Computed values

At the PW91+SOC level, CaZrPd₄P₄ (C2/m, no. 12) shows a density of states within about 0.2 eV of the Fermi level of 0.346 states/eV per atom.
At the PBE level, Ni (Im-3m) shows a density of states within about 0.2 eV of the Fermi level of 1.674 states/eV per atom, a mean Fermi velocity of 2.658 10⁵ m/s, a spin polarisation near the Fermi level of -65.47 %, a largest spin moment on one atom of 0.585 μB and an energy relative to the fcc structure of 97.90 meV/atom. In experiments on Ni (fcc, Fm-3m), the ordered moment is 0.6 μB (for Ni, 0 K, neutron diffraction).
At the Stillinger-Weber (force field) level, zinc-blende cadmium selenide (F4̄3m, no. 216) (at 4 GPa) shows a volume of 26 Å³ per atom. When CdSe (P63mc) at ambient pressure is measured, the volume is 28.05 Å³/atom (diffraction).
According to rVV10, SnCdSeTe (Pm) has a volume of 30 Å³ per atom.